Calculations on ScGa2N3 (space group Imm2) with HSE06 yield a calculated smallest direct gap of 3.838 eV.
With PET-OMat-S (machine-learned potential), we obtain for Sr2CuAg3Te4 (space group C222) a highest zone-centre vibration of the computed cell of 129.4 cm⁻¹ and an energy of mixing from SrAg2Te2 and SrCu2Te2 in the I4/mmm structure of 13.53 meV/atom.
With PBEsol, we obtain for rock-salt CaO (space group Fm-3m) a static permittivity of 15. In the lab, CaO (Fm-3m) shows a static permittivity of 11.1 (infrared dielectric response).
With PBEsol, we obtain for BeZn2CdSeTe3 (space group Pm) (at 4 GPa) a volume of 25 Å³/atom.
Calculations on TiCuAl6 (space group Fm-3m) with PBEsol yield a lowest optical phonon at the zone centre (negative if imaginary) of 73.05 cm⁻¹, an electron-phonon coupling constant λ of 0.289 and an electrons' mean free path at 300 K of 12.95 nm.
Calculations on Cs2SiCl6 (space group Fm-3m) with LDA (VWN) yield a calculated band gap of 3.3 eV.
With rev-vdW-DF2, we obtain for Li2CdSnBr6 (space group R3) (+0.75% biaxial strain in the (10-10) plane) a volume of 28 Å³/atom.
With r²SCAN, we obtain for ThNF (space group R-3m) (+2.25% biaxial strain in the (0001) plane) an energy relative to the unstrained cell of 13.01 meV/atom and a mean in-plane stress, positive in tension of 5.664 GPa.
Calculations on SrZn3O4 (space group Pm-3m) with MACE-MPA-0 (machine-learned potential) yield a lowest optical phonon at the zone centre (negative if imaginary) of -173.0 cm⁻¹.
With r²SCAN, we obtain for Ba2ZrPbO6 (space group Fm-3m) (-1% uniaxial strain along [111]) a volume of 15 Å³/atom.
With WC, we obtain for Rb2AlF6 (space group P-3m1) a bulk modulus of 27 GPa.
With Hartree-Fock, we obtain for CsBr2 (space group C2/m) a calculated band gap of 9.0 eV.